Simulation summary

Within PBE, Ni3IrSi2 [#164] is found to have a density of states within about 0.2 eV of the Fermi level of 0.408 states/eV per atom.
Within PBEsol, Ac3Ge [#194] (constrained to the Ac3Si lattice) (remark: doubtful) is found to have a density of states within about 0.2 eV of the Fermi level of 1.052 states/eV per atom.
PtVTe4 [#10] (-3% (001) biaxial strain) was studied in LDA, where its density of states within about 0.2 eV of the Fermi level equals 0.611 states/eV per atom, its spin polarisation near the Fermi level equals 34.68 % and its largest spin moment on one atom equals 1.376 μB.
ZrWS2Te2 [#187] (+1.5% (0001) biaxial strain) was studied in LDA, where its density of states within about 0.2 eV of the Fermi level equals 0.403 states/eV per atom.
ZrN [P63/mmc] was studied in LDA+SOC, where its density of states within about 0.2 eV of the Fermi level equals 0.376 states/eV per atom and its mean Fermi velocity equals 4.602 10⁵ m/s.
B2 RuAl [Pm-3m] was studied in PBEsol, where its density of states within about 0.2 eV of the Fermi level equals 0.768 states/eV per atom, its mean Fermi velocity equals 5.705 10⁵ m/s, its shear modulus (Hill average) equals 115.5 GPa, its Young's modulus (Hill average) equals 294.8 GPa, its elastic constant C11 equals 338.7 GPa and its elastic constant C12 equals 160.5 GPa. As measured, it has a shear modulus of 106 GPa (polycrystal, experimental column of Table 8) and a Young's modulus of 267 GPa.
ordered W0.5Mo0.5N [#194] (-0.8% (0001) biaxial strain) was studied in rSCAN, where its density of states within about 0.2 eV of the Fermi level equals 0.328 states/eV per atom.
Ni2BaP2 [#139] (constrained to the BaIr2P2 lattice) was studied in PBEsol, where its density of states within about 0.2 eV of the Fermi level equals 0.757 states/eV per atom.
C15 CaPd2 [Fd-3m] was studied in r²SCAN, where its density of states within about 0.2 eV of the Fermi level equals 0.495 states/eV per atom and its melting point equals 1522 K. In the lab, it shows a melting point of 1573 K.
Within RPBE, BiNiAgBr [#160] (under 4.5 GPa) is found to have a density of states within about 0.2 eV of the Fermi level of 0.573 states/eV per atom and a mean Fermi velocity of 3.905 10⁵ m/s.
Within r2SCAN+rVV10, WVS3Se [#156] (constrained to the TaWS3Se lattice) is found to have a density of states within about 0.2 eV of the Fermi level of 0.180 states/eV per atom, a spin polarisation near the Fermi level of -28.93 % and a largest spin moment on one atom of 1.076 μB.
MoVS2Se2 [#187] was studied in LDA, where its density of states within about 0.2 eV of the Fermi level equals 0.533 states/eV per atom, its largest spin moment on one atom equals 0.000 μB and its spin polarisation near the Fermi level equals -4.74 %.
Within PBEsol, FeAl [Pm-3m] is found to have a density of states within about 0.2 eV of the Fermi level of 1.061 states/eV per atom, a mean Fermi velocity of 3.210 10⁵ m/s, a spin polarisation near the Fermi level of -73.65 % and a largest spin moment on one atom of 0.738 μB. In experiments on it, the ordered moment is 0 μB (for Fe).
Mn2BaAs2 [#139] (+1% (001) biaxial strain) was studied in PBEsol (remark: doubtful), where its density of states within about 0.2 eV of the Fermi level equals 0.177 states/eV per atom.
CuCdO2 [#123] was studied in PBE, where its density of states within about 0.2 eV of the Fermi level equals 0.198 states/eV per atom, its mean Fermi velocity equals 6.069 10⁵ m/s, its shear modulus (Hill average) equals 47.41 GPa, its Young's modulus (Hill average) equals 127.4 GPa, its elastic constant C11 equals 282.9 GPa and its elastic constant C12 equals 166.7 GPa.
Heusler AlRu2Nb (under 1.5 GPa) was studied in PBEsol, where its density of states within about 0.2 eV of the Fermi level equals 0.081 states/eV per atom, its Drude plasma energy (mean over directions) equals 1.632 eV and its resistivity times mean free path, ρλ (mean over directions) equals 79.77 10⁻¹⁶ Ω m².
γ-TiH [#131] (-1.5% (001) biaxial strain) was studied in LDA (VWN), where its density of states within about 0.2 eV of the Fermi level equals 0.621 states/eV per atom and its mean Fermi velocity equals 2.441 10⁵ m/s.
Zn2AuPd4Ti [#166] was studied in PBEsol, where its density of states within about 0.2 eV of the Fermi level equals 0.604 states/eV per atom.
Within PBEsol, D03 W3Ta is found to have a density of states within about 0.2 eV of the Fermi level of 0.388 states/eV per atom and a mean Fermi velocity of 7.756 10⁵ m/s.
ordered Co2Hf0.5Zr0.5Si2 [#65] (+1.5% (001) biaxial strain) was studied in PBEsol (remark: doubtful: the k-mesh, or the interpolation on it, may be too coarse), where its density of states within about 0.2 eV of the Fermi level equals 0.528 states/eV per atom.
HfTi4CN4 [#160] (ε = +2% along [11-20], all other strain components zero) was studied in PBE, where its density of states within about 0.2 eV of the Fermi level equals 0.396 states/eV per atom, its energy relative to the unstrained cell equals 5.904 meV/atom and its uniaxial stress, positive in tension equals 9.326 GPa.
Within AM05+SOC, MnP-type IrSi [#62] is found to have a density of states within about 0.2 eV of the Fermi level of 0.405 states/eV per atom.
Within r²SCAN, L12 Ni3Fe [Pm-3m] is found to have a density of states within about 0.2 eV of the Fermi level of 0.569 states/eV per atom, a mean Fermi velocity of 4.033 10⁵ m/s, a spin polarisation near the Fermi level of -56.11 % and a largest spin moment on one atom of 3.154 μB. Measurements on Ni3Fe (Pm-3m) find an ordered moment of 2.97 μB (Cu3Au type, for Fe, ordered, neutron diffraction).
Ni6FeMn [#123] (-1.2% (110) biaxial strain) was studied in PW91, where its density of states within about 0.2 eV of the Fermi level equals 0.802 states/eV per atom, its spin polarisation near the Fermi level equals -32.18 % and its largest spin moment on one atom equals 3.265 μB.
Within PBEsol, FeCo2Si [Fm-3m] (remark: doubtful) is found to have a density of states within about 0.2 eV of the Fermi level of 0.873 states/eV per atom and a spin polarisation near the Fermi level of -57.24 %.
NiCoGeSi [#31] (ε = +2.4% along [010], all other strain components zero) was studied in PBE, where its density of states within about 0.2 eV of the Fermi level equals 0.426 states/eV per atom, its energy relative to the unstrained cell equals 5.602 meV/atom and its uniaxial stress, positive in tension equals 5.614 GPa.
Within LDA, ordered Ta0.5Nb0.5STe [#187] (-1.5% (0001) biaxial strain) is found to have a density of states within about 0.2 eV of the Fermi level of 0.915 states/eV per atom.
Within GFN1-xTB (tight binding), CrNb2Se4 [#12] (+1% axial strain in the [100] direction) is found to have a density of states within about 0.2 eV of the Fermi level of 1.731 states/eV per atom, an energy relative to the unstrained cell of 0.625 meV/atom and a uniaxial stress, positive in tension of 1.230 GPa.
Na2NBr [#187] was studied in r2SCAN+D4, where its density of states within about 0.2 eV of the Fermi level equals 0.307 states/eV per atom.
BVCGe [#160] was studied in r2SCAN+rVV10, where its density of states within about 0.2 eV of the Fermi level equals 0.548 states/eV per atom and its mean Fermi velocity equals 2.575 10⁵ m/s.
Within PBE, delta′-NbN (under 5 GPa) is found to have a density of states within about 0.2 eV of the Fermi level of 0.201 states/eV per atom, a mean Fermi velocity of 4.604 10⁵ m/s, a Drude plasma energy (mean over directions) of 3.364 eV, a Drude plasma energy (in the basal plane) of 3.135 eV, a Drude plasma energy (along c) of 3.781 eV and a resistivity times mean free path, ρλ (mean over directions) of 21.50 10⁻¹⁶ Ω m². When NbN (Fm-3m) is measured, the plasma energy is 8.89 eV (film, Drude-Lorentz fit to a published dielectric function) and the plasma energy is 10.6 eV (film, ellipsometry).
Within PBEsol, Pt2BeGe [Fm-3m] is found to have a density of states within about 0.2 eV of the Fermi level of 0.502 states/eV per atom and a mean Fermi velocity of 6.368 10⁵ m/s.